| formula | symmetry | case | method | max. atomic spin moment ms [Bohr magnetons] | observed |
|---|---|---|---|---|---|
| MoO2 (molybdenum dioxide) | Fm-3m, no. 225 | - | LAK | 1.861 | - |
| VSnSe3S | - | ultrathin sheet, biaxial in-plane strain ε = +1.6% | RPBE | 0.939 | - |
| La2CoTiO6 | Fm-3m, no. 225 | - | hybrid DFT (HSE06) | 0.919 | La2CoTiO6 (P21/c): ordered moment = 2.88 μB (for Co, 1.5 K, neutron powder diffraction) |
| NaNiSi2O6 | C222 | - | DFT (r2SCAN) | 2.020 | - |